Simulation summary

## Ga3Al2BAs6 (P3m1), +1.6% biaxial strain in the (0001) plane, other dimensions held
PBEsol results
remark: without LO-TO splitting
ω_max(Γ): 609 cm^-1

## HfSH2 (R-3m)
HSE06+D3(BJ) results
calculated energy band gap: 1.51 eV

## VRh2Ir (#123)
PBEsol results
volume per atom: 13.4 A^3/atom

## ScTaO4 (#88)
r²SCAN results
remark: without LO-TO splitting
ω_max(Γ): 811 cm^-1

## WMoSi4 (#129)
PBEsol+DMFT results
maximum dynamically screened moment of a d shell in the paramagnetic state: 0.000 μ_B
max. instantaneous d moment: 1.663 μ_B
ratio of the quasiparticle effective mass to the band mass: 1.028

## Hf2TaN3 (#12)
PBEsol results
volume per atom: 11.1 A^3/atom

## SrMgZnGa2 (#119)
PBEsol+D3(BJ) results
calculated energy band gap: 0.00 eV

## Cu2CdTiS4 (#121)
r²SCAN results
length of lattice vector a: 5.504 Å
unit-cell edge length c: 10.60 Å
theoretical density: 4.297 g/cm3
mean nearest-neighbour (NN) spacing: 2.325 Å
shortest center-to-vertex distance in the Ti coordination polyhedron: 2.291 Å
d_max from Ti to its first coordination shell: 2.291 Å

## Pd2AuSn2 (P-3m1)
PBEsol results
remark: without LO-TO splitting
ω_max(Γ): 177 cm^-1

## SrTiPd2Al (I-4m2)
HSE06 results
remark: without LO-TO splitting
ω_max(Γ): 287 cm^-1

## Sc3S2 (#166), [11-20]–[0001] shear strain: +2.25%
LDA results
density of electronic states g(E) within roughly 0.2 eV on either side of the Fermi level: 0.939 states/eV per atom
E(ε) − E(0): 1.501 meV/atom
σ_shear: 1.172 GPa

## FePtNi2B2 (#42)
optB88-vdW results
density of electronic states g(E) within roughly 0.4 eV on either side of the Fermi level: 0.782 states/eV per atom
spin polarization near E_F: -25.45 %
largest single-site spin moment (m_max): 1.895 μ_B

## PbHg3S2Te2 (#38)
r²SCAN results
m_h* (harmonic average over directions): 0.529 m0

## NbAuPd (#67)
SevenNet-0 (machine-learned potential) results
volume per atom: 17.3 A^3/atom

## HgZn4Te5 (#160), under uniaxial strain of +3% in the [1-100] direction
r²SCAN+D4 results
E(ε) − E(0): 4.844 meV/atom
σ_uniaxial (tensile > 0): 1.773 GPa

## InAl4As2Sb3 (Cm)
rev-vdW-DF2 results
remark: doubtful: it includes the strain energy of another functional's geometry
formation energy per atom: -0.24 eV atom⁻¹

## BaCaAs2 (#187), under uniaxial strain of +2% in the [1-100] direction
optB88-vdW results
volume per atom: 31.9 A^3/atom

## Pt2ZrTiS4Se4 (#12)
HSE06+D3(BJ) results
calculated energy band gap: 0.61 eV

## CdMg4STe4 (#44)
PBEsol results
formation energy per atom: -0.81 eV atom⁻¹

## La2SbS (C2/m)
HSE03 results
density of electronic states g(E) within roughly 0.4 eV on either side of the Fermi level: 0.366 states/eV per atom

## KNa2Hg3SbP (#160)
r²SCAN results
theoretical density: 5.702 g/cm3
mean nearest-neighbour (NN) spacing: 2.819 Å
length of lattice vector a: 6.467 Å
unit-cell edge length c: 20.25 Å
average distance from the Hg site to the atoms in its nearest-neighbour shell: 2.442 Å

## Ag2Al2Se3Te (#5), -1% (001) biaxial strain
HSE06 results
calculated energy band gap: 2.22 eV

## TaVCSe2 (P3m1), on the lattice of TaNbCSe2
rVV10 results
density of electronic states g(E) within roughly 0.2 eV on either side of the Fermi level: 0.295 states/eV per atom

## WIn2SbO8 (Cmmm)
PBEsol results
volume per atom: 12.4 A^3/atom

## Ga6AsP3Sb2 (#1)
LDA results
m_h* (harmonic average over directions): 0.089 m0

## Sr4PbS5 (I4/mmm)
PBEsol results
Debye temperature from elastic constants: 300.4 K

## CoSi (#62), under uniaxial strain of +0.5% in the [010] direction
LDA results
density of electronic states g(E) within roughly 0.2 eV on either side of the Fermi level: 0.568 states/eV per atom
E(ε) − E(0): 0.092 meV/atom
σ_uniaxial (tensile > 0): 0.608 GPa

## ZnS (#156), -2% (11-20) biaxial strain
r²SCAN results
remark: without LO-TO splitting
ω_max(Γ): 353 cm^-1
observed: unstrained ZnS (F-43m): highest zone-centre phonon 276.9 cm⁻¹ (inelastic neutron scattering at room temperature)

## La2Ag2SiZn (#156)
r²SCAN+SOC results
density of electronic states g(E) within roughly 0.2 eV on either side of the Fermi level: 0.822 states/eV per atom

## Ba2CuAuO4 (#123), -1% (100) biaxial strain
SevenNet-0 (machine-learned potential) results
lowest zone-centre optic mode frequency (negative when imaginary): 57.54 cm^-1

## VNi5 (#65)
r²SCAN results
density of electronic states g(E) within roughly 0.2 eV on either side of the Fermi level: 1.074 states/eV per atom

## CsBe4P3 (#123)
PET-OMat-S (machine-learned potential) results
Voigt–Reuss–Hill shear modulus: 38.14 GPa
VRH Young's modulus: 91.75 GPa
C11: 141.6 GPa
C12: 9.43 GPa
C13: 23.30 GPa
C33: 78.94 GPa